We ran PET-OMAD-S (machine-learned potential) on intermetallic BaCa3Pd (space group Pm-3m, cubic) and found that its polycrystalline longitudinal sound velocity is 3.606 km s⁻¹, its v_t (polycrystal) is 1.970 km s⁻¹ and its Debye temperature derived from elastic moduli is 196.5 K.
When SrCaNBr (space group P2/m, monoclinic) is calculated with DFT-LDA, the polycrystalline longitudinal sound velocity is 5.029 km s⁻¹, the v_t (polycrystal) is 2.904 km s⁻¹ and the Debye temperature derived from elastic moduli is 347.5 K.
When intermetallic CaLaIr2 (space group Fm-3m, cubic) is calculated with SevenNet-0 (machine-learned potential) (remark: doubtful: the cell is unstable against strain in DFT), the polycrystalline longitudinal sound velocity is 3.313 km s⁻¹, the v_t (polycrystal) is 1.273 km s⁻¹ and the Debye temperature derived from elastic moduli is 154.1 K.
We ran GGA-PBEsol on LiAgIn2Se2S2 (space group C2, monoclinic) and found that its polycrystalline longitudinal sound velocity is 3.683 km s⁻¹, its v_t (polycrystal) is 1.778 km s⁻¹ and its Debye temperature derived from elastic moduli is 204.3 K.
We ran GGA-PBEsol on Zn2SnGeN4 (space group Pc) and found that its polycrystalline longitudinal sound velocity is 6.497 km s⁻¹, its v_t (polycrystal) is 3.545 km s⁻¹ and its Debye temperature derived from elastic moduli is 509.7 K.
We ran vdW-DF-cx on Rb2ZnF6 (space group Fm-3m) and found that its polycrystalline longitudinal sound velocity is 2.676 km s⁻¹, its v_t (polycrystal) is 1.364 km s⁻¹ and its Debye temperature derived from elastic moduli is 177.1 K.
When intermetallic RuZn6 (space group Fm-3m, cubic) is calculated with PET-MAD-S 1.6 (machine-learned potential), the polycrystalline longitudinal sound velocity is 5.046 km s⁻¹, the v_t (polycrystal) is 2.956 km s⁻¹ and the Debye temperature derived from elastic moduli is 396.7 K.
When intermetallic Zr2Pd4HgAu (space group Cmmm, orthorhombic) is calculated with HSE, the polycrystalline longitudinal sound velocity is 4.570 km s⁻¹, the v_t (polycrystal) is 2.343 km s⁻¹ and the Debye temperature derived from elastic moduli is 304.0 K.
When Y2PdPtAu2Ag2 (space group C222, orthorhombic) is calculated with GGA-PBEsol, the polycrystalline longitudinal sound velocity is 3.925 km s⁻¹, the v_t (polycrystal) is 1.917 km s⁻¹ and the Debye temperature derived from elastic moduli is 244.0 K.
We ran GFN1-xTB (tight binding) on intermetallic TiRh7 (space group Fm-3m, cubic) and found that its polycrystalline longitudinal sound velocity is 5.335 km s⁻¹, its v_t (polycrystal) is 3.042 km s⁻¹ and its Debye temperature derived from elastic moduli is 415.9 K.
When Cs2NaScH6 (space group Fm-3m) is calculated with PET-MAD-S 1.6+D3(BJ) (machine-learned potential), the polycrystalline longitudinal sound velocity is 3.694 km s⁻¹, the v_t (polycrystal) is 2.321 km s⁻¹ and the Debye temperature derived from elastic moduli is 293.2 K.
We ran MACE-MPA-0 (machine-learned potential) on intermetallic RuPdGa2 (space group Fm-3m, cubic) and found that its polycrystalline longitudinal sound velocity is 4.903 km s⁻¹, its v_t (polycrystal) is 2.225 km s⁻¹ and its Debye temperature derived from elastic moduli is 309.0 K.
When InGaSTe2 (space group Cc) is calculated with GGA-PBEsol, the polycrystalline longitudinal sound velocity is 2.815 km s⁻¹, the v_t (polycrystal) is 1.654 km s⁻¹ and the Debye temperature derived from elastic moduli is 174.9 K.
We ran GGA-PBEsol on intermetallic Hf2VRu (space group P4/mmm, tetragonal) (remark: not the ground state) and found that its polycrystalline longitudinal sound velocity is 4.583 km s⁻¹, its v_t (polycrystal) is 2.439 km s⁻¹ and its Debye temperature derived from elastic moduli is 316.6 K.
When BeZn3S4 (beryllium zinc sulfide) (space group P-43m, cubic) is calculated with PET-OMat-S (machine-learned potential), the polycrystalline longitudinal sound velocity is 5.842 km s⁻¹, the v_t (polycrystal) is 3.258 km s⁻¹ and the Debye temperature derived from elastic moduli is 407.3 K.
When In2Al4N5As (space group Cm, monoclinic) is calculated with GGA-PBEsol, the polycrystalline longitudinal sound velocity is 6.760 km s⁻¹, the v_t (polycrystal) is 3.528 km s⁻¹ and the Debye temperature derived from elastic moduli is 492.1 K.
When ZrRhBi (space group F-43m) is calculated with PET-OMat-S+D3(BJ) (machine-learned potential), the polycrystalline longitudinal sound velocity is 4.772 km s⁻¹, the v_t (polycrystal) is 2.464 km s⁻¹ and the Debye temperature derived from elastic moduli is 294.9 K.
When Al2AsSb (space group Pmn21, orthorhombic) is calculated with GGA-PBEsol, the polycrystalline longitudinal sound velocity is 5.088 km s⁻¹, the v_t (polycrystal) is 2.821 km s⁻¹ and the Debye temperature derived from elastic moduli is 316.1 K.
When Ag3InGa2S6 (silver indium gallium sulfide) (space group C2/m, monoclinic) is calculated with GGA-PBEsol (remark: doubtful: it relaxed to a cell whose proportions differ from the given one's by over 8%), the polycrystalline longitudinal sound velocity is 4.180 km s⁻¹, the v_t (polycrystal) is 1.691 km s⁻¹ and the Debye temperature derived from elastic moduli is 206.3 K.
We ran r²SCAN on Y3AlC (space group Pm-3m) and found that its polycrystalline longitudinal sound velocity is 6.375 km s⁻¹, its v_t (polycrystal) is 4.006 km s⁻¹ and its Debye temperature derived from elastic moduli is 459.4 K.
We ran SevenNet-l3i5 (machine-learned potential) on TaRuCoZn (space group F-43m) and found that its polycrystalline longitudinal sound velocity is 5.053 km s⁻¹, its v_t (polycrystal) is 2.050 km s⁻¹ and its Debye temperature derived from elastic moduli is 286.4 K.
We ran GGA-PBEsol on Cu2MnSnOSe3 (space group Cm, monoclinic) and found that its polycrystalline longitudinal sound velocity is 4.062 km s⁻¹, its v_t (polycrystal) is 1.757 km s⁻¹ and its Debye temperature derived from elastic moduli is 218.5 K.
We ran PET-OMAD-S (machine-learned potential) on intermetallic YAuZnIn (space group F-43m, cubic) and found that its polycrystalline longitudinal sound velocity is 3.421 km s⁻¹, its v_t (polycrystal) is 1.519 km s⁻¹ and its Debye temperature derived from elastic moduli is 188.6 K.
We ran GGA-PBEsol on intermetallic YCu4In (space group F-43m, cubic) and found that its polycrystalline longitudinal sound velocity is 4.813 km s⁻¹, its v_t (polycrystal) is 2.612 km s⁻¹ and its Debye temperature derived from elastic moduli is 350.9 K. When it is measured, the Debye temperature is 330 K (calorimetric, relaxation calorimetry).
When MnBi2O6 (manganese bismuth oxide) (space group P-31m, trigonal) is calculated with GGA-PBEsol (remark: not the ground state), the polycrystalline longitudinal sound velocity is 5.284 km s⁻¹, the v_t (polycrystal) is 2.605 km s⁻¹ and the Debye temperature derived from elastic moduli is 376.3 K.
We ran GGA-PBEsol on Sc2Se3 (space group C2/m) and found that its polycrystalline longitudinal sound velocity is 4.618 km s⁻¹, its v_t (polycrystal) is 2.757 km s⁻¹ and its Debye temperature derived from elastic moduli is 318.8 K.
When Na4Br3I (space group Pm-3m, cubic) is calculated with PBE0, the polycrystalline longitudinal sound velocity is 3.195 km s⁻¹, the v_t (polycrystal) is 1.828 km s⁻¹ and the Debye temperature derived from elastic moduli is 197.2 K.
We ran r²SCAN on Mg2CuAgSb2 (magnesium copper silver antimonide) (space group P-4m2, tetragonal) and found that its polycrystalline longitudinal sound velocity is 4.337 km s⁻¹, its v_t (polycrystal) is 2.304 km s⁻¹ and its Debye temperature derived from elastic moduli is 276.4 K.
We ran EAM (force field) on intermetallic TaNi5 (space group F-43m, cubic) and found that its polycrystalline longitudinal sound velocity is 4.679 km s⁻¹, its v_t (polycrystal) is 2.398 km s⁻¹ and its Debye temperature derived from elastic moduli is 350.6 K.
When MoPdNi4 (space group F-43m) is calculated with EAM (force field), the polycrystalline longitudinal sound velocity is 5.100 km s⁻¹, the v_t (polycrystal) is 2.623 km s⁻¹ and the Debye temperature derived from elastic moduli is 375.1 K.
When K2BiIO6 (space group Fm-3m, cubic) is calculated with GGA-PBEsol, the polycrystalline longitudinal sound velocity is 5.820 km s⁻¹, the v_t (polycrystal) is 3.238 km s⁻¹ and the Debye temperature derived from elastic moduli is 438.4 K.
We ran GGA-PBEsol on intermetallic Hf7ZrAl4 (space group Cm, monoclinic) and found that its polycrystalline longitudinal sound velocity is 4.469 km s⁻¹, its v_t (polycrystal) is 2.591 km s⁻¹ and its Debye temperature derived from elastic moduli is 316.1 K.